Simulation summary

## TaNbWSi₆ [Fmm2], neutral Si-site vacancy (next to 3 Nb, 5 Si, 1 Ta and 1 W), 27-atom cell, from the pure elements
DFT-PBEsol results
defect formation enthalpy ΔHf: 3.44 eV

## Ba₄In₂O [I4₁/amd], (001) surface, 22.8 Å film
HISS results
theoretical bandgap: 0.00 eV

## PdCu [R3̄m]
MACE-MPA-0 (machine-learned potential) results
atomic volume: 13.9 A^3/atom
measured: PdCu (Pm-3m): volume 13.34 Å³/atom (diffraction)

## PdAuSn [I4mm], (110) surface, 7.5 Å film
DFT-PBEsol results
density of electronic states g(E) within roughly 0.2 eV on either side of the Fermi level: 0.422 states/eV per atom

## Ta2WCu [P4/mmm]
EAM (force field) results
remark: doubtful: it relaxed to a cell whose proportions differ from the given one's by over 8%
bulk modulus B0: 165 GPa

## CaZn₄Ge₃ [P4/mmm], neutral O interstitial, 32-atom cell, from the pure elements
DFT-HSE06 results
remark: doubtful: it includes the strain energy of another functional's geometry
defect formation enthalpy ΔHf: 0.02 eV

## ScMo2AlIn3 [Fmm2]
DFT-PBEsol results
density of electronic states g(E) within roughly 0.4 eV on either side of the Fermi level: 0.566 states/eV per atom
arithmetic mean of the Voigt and Reuss shear moduli: 63.29 GPa
aggregate Young's modulus Y (VRH): 162.9 GPa
highest Γ-point phonon frequency of the simulation cell: 308.4 1/cm
mixing enthalpy with respect to I4/mmm ScMo₂Al₄ and I4/mmm ScMo₂In₄: 15.99 meV/atom
isotropic Poisson ratio (VRH): 0.287

## TaWS₂Se₂ [R3m], neutral W-site vacancy, 24-atom cell
rVV10 results
density of electronic states g(E) within roughly 0.4 eV on either side of the Fermi level: 0.662 states/eV per atom

## CoNi₂Al₃ [P4/mmm], neutral Ni-site vacancy (site 1 of 3), 48-atom cell
DFT-PBEsol results
remark: doubtful
cell spin magnetic moment: 1.616 μ_B

## AgTeCl2F4 [I4/mmm]
DFT-r2SCAN results
theoretical bandgap: 0.00 eV

## In₃Ga₂AlN₆ [R3]
DFT-PBEsol results
theoretical maximum gap around the Fermi energy: 0.562 eV
theoretical gap between the highest occupied and lowest unoccupied levels: 0.562 eV

## ThCuPO [P4/nmm]
DFT-HSE06 results
density of electronic states g(E) within roughly 0.2 eV on either side of the Fermi level: 0.024 states/eV per atom

## spinel FeV₂O₄
DFT-PBEsol results
remark: doubtful: the result may have an error that comes from the set-up or the analysis
spin polarization around the Fermi energy: -83.53 %

## Mg3Au2In [P4/mmm]
PET-MAD-S 1.6 (machine-learned potential) results
c44: 27.46 GPa
isotropic Poisson ratio (VRH): 0.368
speed of sound (longitudinal, polycrystalline): 3.241 km/s
polycrystalline shear wave velocity: 1.482 km/s
Debye temperature derived from elastic moduli: 185.6 K

## Sr₂CN₂F₂ [P3̄m1], (112̄0) surface, 6.0 Å film
DFT-r2SCAN results
ionisation energy: 3.90 eV

## NiAs-type PdTe, Ir dopant on a Pd site, 1 in 16
r²SCAN+SOC results
substitution energy: 0.74 eV